Calculated properties

Calculations on Si substituting for Ga in NiGaSn (F-43m) (1 in 8) with DFT (r2SCAN) yield a mean density of states in a window of roughly ±0.4 eV centred on EF of 0.328 states/eV per atom.

Calculations on the (010) surface of SrO2 (C2/c) (5.7 Å film) with hybrid DFT (HSE06) yield an average distance from each atom to its closest neighbor of 1.790 Å, a distance between the top and bottom atomic planes of the slab of 4.252 Å and a smallest interatomic separation of 1.455 Å.

With PBEsol+D3, we obtain for the (100) surface of GeO2 (Pnma) (4.8 Å film) (remark: doubtful: it includes the strain energy of another functional's geometry) a γ_surf of 1.00 J/m².

With DFT (PBEsol), we obtain for Nb at the Cd position in cinnabar-type CdTe (1 in 12) a cell length a of 4.517 Å, a c-axis lattice parameter of 10.27 Å, a mean distance between the dopant and its 4 nearest neighbours of 2.737 Å and a volume change per atom of -0.157 %.

With SevenNet-0 (machine-learned potential), we obtain for AlAsIn2N2 (Imm2, orthorhombic) a volume of 17.8 Å³/atom.

In the lab, NiTi (P21/m) shows a volume of 13.69 Å³/atom (diffraction). Calculations on B19′ NiTi with DFT (PBEsol) yield a volume of 13.2 Å³/atom.

Calculations on As5BGa2In2 (Cm, monoclinic) with DFT (r2SCAN) yield a cell length a of 13.25 Å, a b-axis lattice constant of 3.983 Å and a c-axis lattice parameter of 9.835 Å.

With vdW-DF2, we obtain for a neutral missing vanadium atom in CN2Ti2V (I4mm, tetragonal) (30-atom cell) a mean density of states in a window of roughly ±0.4 eV centred on EF of 0.400 states/eV per atom.

With PET-OMat-S (machine-learned potential), we obtain for BiCa6N2Sb3Sc2 (C2, monoclinic) an enthalpy of formation of -1.15 eV atom⁻¹.

Calculations on FePd2Se2 (Ibam) with r²SCAN-L yield a magnetic moment of 0.14 μ_B/atom.

Calculations on a neutral missing F atom (site 1 of 2) in CrF6Li2 (P42/mnm, tetragonal) (36-atom cell, from the pure elements) with DFT (r2SCAN) (remark: doubtful: it includes the strain energy of another functional's geometry) yield a defect formation enthalpy ΔHf of 2.67 eV.

Calculations on Zn substituting for Cu (8-fold site) in Sr5Cu3 (Fmmm) (1 in 12) with DFT (r2SCAN) yield a mean density of states in a window of roughly ±0.4 eV centred on EF of 0.687 states/eV per atom.

With PET-OMat-S (machine-learned potential), we obtain for a neutral Au-on-Zn antisite in LaYAuZn (F-43m) (32-atom cell, from the pure elements) a defect formation enthalpy ΔHf of -1.10 eV.

Calculations on a (100)-oriented surface of AgCl6InRb (C2, monoclinic) (6.9 Å film) with DFT-LDA yield a vacuum work function of 6.81 eV.

Calculations on neutral Hf on the Ti site in ordered Hf0.25Zr0.5Ti0.25N (P3m1, trigonal) (32-atom cell, from the pure elements) with r²SCAN+rVV10 yield a defect formation enthalpy ΔHf of -0.40 eV.

Calculations on GaPt4Sn (P4/mmm, tetragonal) with hybrid DFT (HSE06) yield a mean density of states in a window of roughly ±0.4 eV centred on EF of 0.276 states/eV per atom.